First-principles data

Formula	Symmetry	System	Functional	Remark	Result	lab value
AlCN2	P63/mmc	on the lattice of InCN2	GGA-PBEsol	doubtful	mean density of states in a window of roughly ±0.2 eV centred on E_F 0.245 states/eV per atom	-
Ge2 Hf1 Si2 Ti3	Pm	+2% uniaxial deformation along [100]	PW91	-	mean density of states in a window of roughly ±0.2 eV centred on E_F 0.310 states/eV per atom; ΔE vs. the undeformed cell 4.273 meV atom⁻¹; σ (uniaxial, tension positive) 4.344 GPa	-
Pt3Ni3GeSi2	P-6	-	TPSS	-	mean density of states in a window of roughly ±0.2 eV centred on E_F 0.254 states/eV per atom	-
L10 iron palladium	P4/mmm	-	revPBE	-	mean density of states in a window of roughly ±0.2 eV centred on E_F 0.628 states/eV per atom; mean magnitude of the group velocity on the Fermi surface 4.808 10⁵ m/s; spin polarization near the Fermi level -57.86 %; largest single-site spin moment (m_max) 2.972 μB	ordered moment = 3.01 μB (for Fe, extrapolated from room temperature to 0 K, by neutron diffraction)
Heusler Co₂MnGa	Fm3̄m	-	r²SCAN	-	mean density of states in a window of roughly ±0.2 eV centred on E_F 0.666 states/eV per atom; mean magnitude of the group velocity on the Fermi surface 2.263 10⁵ m/s; spin polarization near the Fermi level 14.04 %; modulus of rigidity (Hill average) 101.8 GPa; E_VRH 259.6 GPa; C11 263.2 GPa	-
Al1 Ga1 Zn1	R3̄m	-	RPBE	-	mean density of states in a window of roughly ±0.2 eV centred on E_F 0.328 states/eV per atom	-
Ru2 Ta1 Ti1	P4/mmm	+1% uniaxial deformation along [001]	SCAN	-	mean density of states in a window of roughly ±0.2 eV centred on E_F 0.725 states/eV per atom; mean magnitude of the group velocity on the Fermi surface 3.398 10⁵ m/s; ΔE vs. the undeformed cell -0.534 meV atom⁻¹; σ (uniaxial, tension positive) 1.524 GPa	-
CsCl-type LaMg	-	-0.5% equibiaxial strain in (110)	GGA-PBE	-	mean density of states in a window of roughly ±0.2 eV centred on E_F 1.039 states/eV per atom; mean magnitude of the group velocity on the Fermi surface 3.473 10⁵ m/s; ΔE vs. the undeformed cell 0.402 meV atom⁻¹; average of the two in-plane principal stresses (tension taken as positive) -0.403 GPa	-